## Co4N (Pm-3m), +0.8% uniaxial strain along [111]
DFT (LDA) results
calculated band gap E_g: 0.0 eV

## CaTiO2Te (P4/mmm, #123)
MACE-MPA-0 (machine-learned potential) results
lowest Γ-point phonon frequency excluding acoustic modes (imaginary reported as negative): -444.8 cm⁻¹

## Al3AsSb2 (Imm2, #44), (001) biaxial strain, ε = +1.6%
HSE06@PBE results
calculated band gap E_g: 1.5 eV

## hcp rhenium (P63/mmc, #194)
DFT-r2SCAN results
near-Fermi-level density of states (DOS, window half-width ≈ 0.2 eV): 0.802 states/eV per atom
average band velocity magnitude at E_F: 5.739 10⁵ m/s

## ZrTe2 (zirconium ditelluride), two-dimensional crystal, uniaxial ε = +1% along the shortest lattice translation
DFT (LDA) results
near-Fermi-level density of states (DOS, window half-width ≈ 0.2 eV): 0.304 states/eV per atom
elastic strain energy: 0.738 meV per atom
in-plane uniaxial stress (+ tensile, − compressive): 0.429 N/m

## AgCu5Sb2 (Amm2), +2% biaxial strain in the (001) plane, other dimensions held
PET-OMat-S (machine-learned potential) results
elastic strain energy: 7.663 meV per atom
avg. in-plane stress (+ = tension): 3.704 GPa

## Ni5S8 (C2/m, #12), +2% biaxial (001) strain at constant perpendicular cell length
DFT-PBE results
avg. NN distance r_NN: 2.278 Å
shortest Ni–neighbor distance in the first coordination shell: 2.220 Å
longest Ni–X distance (X = first-shell neighbor): 2.704 Å

## ordered BaAgP0.5As0.5 (P-6m2, #187)
DFT-PBEsol results
remark: doubtful
unit-cell edge length c: 8.858 Å

## Mg2Sn2SiO8 (C2/m, #12)
DFT-PBE results
mean Si-site bond distance (CN = 6): 1.886 Å

## SrAu5 (P6/mmm), -0.75% uniaxial strain along [0001]
DFT-PBE results
V/N: 22 Å3/atom
expt.: unstrained SrAu5 (P6/mmm): volume 21.10 Å³/atom (diffraction)

## ordered BaZr0.5Ti0.5O3 (I4/mmm, #139), lattice parameters set to Ba2ZrPbO6 values
rev-vdW-DF2 results
hole conductivity effective mass (directional harmonic mean): 1.224 mₑ

## ordered HgS0.5Se0.5 (R3m, #160)
DFT-PBEsol results
remark: without LO-TO splitting
highest phonon wavenumber at q = 0 (without LO–TO splitting): 244 cm⁻¹

## SrAl2TiO6 (P4/mmm, #123), lattice parameters set to SrAl2ZrO6 values
TPSS results
hole conductivity effective mass (directional harmonic mean): 0.660 mₑ

## TiAlCo4 (F-43m, #216)
DFT-PBE results
net magnetization: 0.5 Bohr magnetons per atom

## ordered ScAl0.5Ga1.5Sb3 (Cm, #8), pressure: 1.5 GPa
DFT-r2SCAN results
V/N: 25 Å3/atom

## Mg2ScGa3O8 (Cm, #8), (001) biaxial strain, ε = -0.75%
DFT-PBE results
remark: doubtful
hole conductivity effective mass (directional harmonic mean): 1.937 mₑ

## LuNbO4 (lutetium niobate) (P-4m2, #115)
DFT-PBEsol results
remark: doubtful
unit-cell edge length c: 5.235 Å

## KNa2CrO3 (P42/mnm)
PBE+U results
unit cell dimension a: 9.822 Å
unit-cell edge length c: 4.770 Å

## LuCo4B (P6/mmm, #191)
DFT-PBE results
heat of formation: -0.3 eV per atom

## trigonal tellurium, (0001) biaxial strain, ε = -2%
PBE+D3(BJ) results
unit cell dimension a: 4.224 Å
unit-cell edge length c: 6.067 Å
theoretical density: 6.782 g/cc
avg. NN distance r_NN: 2.925 Å
shortest Te–neighbor distance in the first coordination shell: 2.925 Å
longest Te–X distance (X = first-shell neighbor): 2.925 Å
expt.: unstrained Te (A8, P3121): a = 4.45, c = 5.88 Å; unstrained Te (hexagonal chains, P3121): density 6.25 g/cm³ (298 K)

## CrVIrC2 (Pnnm, #58)
DFT-PBE results
V/N: 10 Å3/atom

## KLaSn2O6 (P4/mmm, #123)
DFT-r2SCAN results
V/N: 13 Å3/atom

## ordered In0.5Ga0.5S (I222, #23)
PET-OMAD-S (machine-learned potential) results
lowest Γ-point phonon frequency excluding acoustic modes (imaginary reported as negative): -57.90 cm⁻¹

## CoPt3Al6 (P3m1)
SevenNet-0 (machine-learned potential) results
remark: without LO-TO splitting
highest phonon wavenumber at q = 0 (without LO–TO splitting): 322 cm⁻¹